DFT results

Task: estimate the HSE06 result for 6H-SrIrO3 in C2/c, monoclinic.
Answer: largest sphere-integrated Ir moment magnitude 0.59 μB and largest sphere-integrated O moment magnitude 0.20 μB

Task: estimate the HSE06 result for BaCuNiF7 in C2.
Answer: largest sphere-integrated Ni moment magnitude 1.71 μB, largest sphere-integrated Cu moment magnitude 1.26 μB and largest sphere-integrated F moment magnitude 0.16 μB

Task: estimate the HSE06 result for LiTl3Mn2Br9 in P-3m1, trigonal.
Answer: largest sphere-integrated Mn moment magnitude 4.29 μB

Task: estimate the HSE06 result for CsPbCoCl5 in C2/c, monoclinic.
Answer: largest sphere-integrated Co moment magnitude 2.61 μB

Q: What does HSE06 give for V2IBr3 in C2/m, monoclinic?
A: The largest sphere-integrated V moment magnitude is 2.58 μB.

Q: What does HSE06 give for TlSrTiBr6 in Cc, monoclinic?
A: The largest sphere-integrated Ti moment magnitude is 0.87 μB.

Task: estimate the HSE06 result for MnCr2NbO8 in Cmmm, orthorhombic.
Answer: largest sphere-integrated Mn moment magnitude 2.57 μB, largest sphere-integrated Cr moment magnitude 2.15 μB and largest sphere-integrated O moment magnitude 0.37 μB

Q: What does HSE06 give for ThPaSi2O8 in I-4m2, tetragonal?
A: The largest sphere-integrated Pa moment magnitude is 0.83 μB.

Task: estimate the HSE06 result for CePaN2Se in I4mm, tetragonal.
Answer: largest sphere-integrated Ce moment magnitude 0.88 μB

Task: estimate the HSE06 result for Ni3TeO6 in R3, rhombohedral.
Answer: largest sphere-integrated Ni moment magnitude 1.71 μB
Experiment gives it an ordered moment of 2.03 μB (for Ni, neutron powder diffraction).

Q: What does HSE06 give for ZnMn2CrO6 in P1, triclinic?
A: The largest sphere-integrated Mn moment magnitude is 3.37 μB and the largest sphere-integrated Cr moment magnitude is 2.41 μB.

Q: What does HSE06 give for Tl2MgMnF6 in Fm-3m, cubic?
A: The largest sphere-integrated Mn moment magnitude is 4.31 μB.